TASK gives Al replacing Zn (site 3 of 3) in Zn3Hg4CdS8 [P3m1] (on 1 of 9 sublattice sites) a computed largest spacing between adjacent energy levels near the Fermi level of 0.903 eV and a computed E_gap (HOMO-LUMO) of 0.000 eV.
r2SCAN gives Fe replacing Zn in zinc tungsten oxide [P2/c] (on 1 of 4 sublattice sites) (remark: doubtful) a computed largest spacing between adjacent energy levels near the Fermi level of 1.535 eV.
HSE06 gives a neutral F vacancy defect (site 1 of 3) in TiBaF5 [C2/c] (42 atoms per supercell) a computed largest spacing between adjacent energy levels near the Fermi level of 4.535 eV, a computed E_gap (HOMO-LUMO) of 1.927 eV, a net spin magnetic moment per cell of 7 Bohr magnetons and a highest spin moment of any atom of 1.083 Bohr magnetons.
HSE06 gives a neutral P antisite on the Ga site in Al3GaPAs3 [P3m1] (32 atoms per supercell) a computed largest spacing between adjacent energy levels near the Fermi level of 0.285 eV and a computed E_gap (HOMO-LUMO) of 0.285 eV.
HSE12s gives pyrite-type GeN2 a computed largest spacing between adjacent energy levels near the Fermi level of 4.357 eV and a computed E_gap (HOMO-LUMO) of 4.357 eV.
PBEsol predicts that I replacing Se (next to 4 Cd) in ZnCd2S2Se [R3] (on 1 of 4 sublattice sites) has a computed largest spacing between adjacent energy levels near the Fermi level of 0.684 eV and a computed E_gap (HOMO-LUMO) of 0.000 eV.
HSE06 predicts that Sb replacing Se in PbMgSSe [P2/m] (on 1 of 8 sublattice sites) has a computed largest spacing between adjacent energy levels near the Fermi level of 0.984 eV and a computed E_gap (HOMO-LUMO) of 0.000 eV.
PBEsol predicts that Te replacing Ge in alpha-quartz germanium(IV) oxide [P3121] (on 1 of 9 sublattice sites) has a computed largest spacing between adjacent energy levels near the Fermi level of 2.956 eV and a computed E_gap (HOMO-LUMO) of 2.956 eV. Experiment gives undoped GeO2 (hexagonal, quartz type, P3121) a band gap of 6.6 eV.
SCAN0 gives CsB2TaO6 [Pmn21] a computed largest spacing between adjacent energy levels near the Fermi level of 6.067 eV and a computed E_gap (HOMO-LUMO) of 6.067 eV.
r2SCAN50 predicts that Ga substituting for In in chalcopyrite AgInS2 [I-42d] (1 in 10) has a computed largest spacing between adjacent energy levels near the Fermi level of 4.299 eV and a computed E_gap (HOMO-LUMO) of 4.299 eV. Measurements on undoped AgInS2 (chalcopyrite, I-42d) find a band gap of 1.9 eV (direct, at unspecified low temperature, electroreflectance).
r2SCAN+rVV10 gives B3Si [Imma] a computed largest spacing between adjacent energy levels near the Fermi level of 1.516 eV and a computed E_gap (HOMO-LUMO) of 1.516 eV. Measurements on it find a band gap of 2.0 eV (diffuse reflectance).
HSE06 predicts that a neutral Cd vacancy (site 2 of 6) in Cd6SSe4Te [Cm] (36-atom cell) has a computed largest spacing between adjacent energy levels near the Fermi level of 1.398 eV and a computed E_gap (HOMO-LUMO) of 0.000 eV.
PBE0@PBE gives ZnCdTe2 [R3m] (-3% biaxial epitaxial strain on (0001), i.e. {111} referred to the cubic parent cell) a computed largest spacing between adjacent energy levels near the Fermi level of 2.360 eV and a computed E_gap (HOMO-LUMO) of 2.360 eV.
HISS gives Cd5PbS6 [Pm] a computed largest spacing between adjacent energy levels near the Fermi level of 2.495 eV and a computed E_gap (HOMO-LUMO) of 2.495 eV.
r2SCAN predicts that Sn replacing Fe in iron(III) arsenate [C2] (on 1 of 4 sublattice sites) (remark: doubtful: the moment doesn't fit the electron count, so bands are partly filled on this k-mesh) has a computed largest spacing between adjacent energy levels near the Fermi level of 2.365 eV and a computed E_gap (HOMO-LUMO) of 0.000 eV.
HSE06 gives Ba replacing K in KBOC [R3m] (on 1 of 9 sublattice sites) a computed largest spacing between adjacent energy levels near the Fermi level of 4.814 eV, a computed E_gap (HOMO-LUMO) of 1.997 eV, a net spin magnetic moment per cell of 1 Bohr magnetons and a highest spin moment of any atom of 0.113 Bohr magnetons.
r2SCAN0 predicts that VTi2O6 [P42/mnm] (remark: doubtful) has a computed largest spacing between adjacent energy levels near the Fermi level of 3.482 eV.
r2SCAN gives Pb2SrF6 [Immm] a computed largest spacing between adjacent energy levels near the Fermi level of 4.971 eV and a computed E_gap (HOMO-LUMO) of 4.971 eV.
DD-r2SCANH gives Ta replacing Hf (site 2 of 2) in ZrHf4S10 [P-3m1] (on 1 of 12 sublattice sites) a computed largest spacing between adjacent energy levels near the Fermi level of 1.057 eV and a computed E_gap (HOMO-LUMO) of 0.000 eV.
HSE06 predicts that S substituting for Cl in H4MnO2Cl2 [C2/m] (1 in 8) (remark: not the ground state) has a computed largest spacing between adjacent energy levels near the Fermi level of 2.047 eV, a computed E_gap (HOMO-LUMO) of 1.360 eV, a net spin magnetic moment per cell of 19 Bohr magnetons and a highest spin moment of any atom of 4.590 Bohr magnetons.
r2SCAN+D3(BJ) gives As substituting for S in SbSI [C2/m] (1 in 12) a computed largest spacing between adjacent energy levels near the Fermi level of 1.340 eV and a computed E_gap (HOMO-LUMO) of 0.000 eV. As measured, undoped SbSI (phase not stated) has an optical gap of 1.92 eV (optical absorption).
DD-PBE0 predicts that Tl substituting for Al (site 2 of 3) in In2GaAl3As6 [P1] (1 in 12) has a computed largest spacing between adjacent energy levels near the Fermi level of 1.124 eV and a computed E_gap (HOMO-LUMO) of 1.124 eV.
OFR2 gives ferrous chromite [Cmcm] a computed largest spacing between adjacent energy levels near the Fermi level of 0.943 eV and a computed E_gap (HOMO-LUMO) of 0.046 eV. Experiment gives FeCr2O4 (Fddd) a band gap of 2.5 eV (single crystal, 10 K, optical conductivity onset from reflectivity).
MVS predicts that dicalcium stannate [Pbam] has a computed largest spacing between adjacent energy levels near the Fermi level of 3.826 eV and a computed E_gap (HOMO-LUMO) of 3.826 eV. When it is measured, the band gap is 5.05 eV.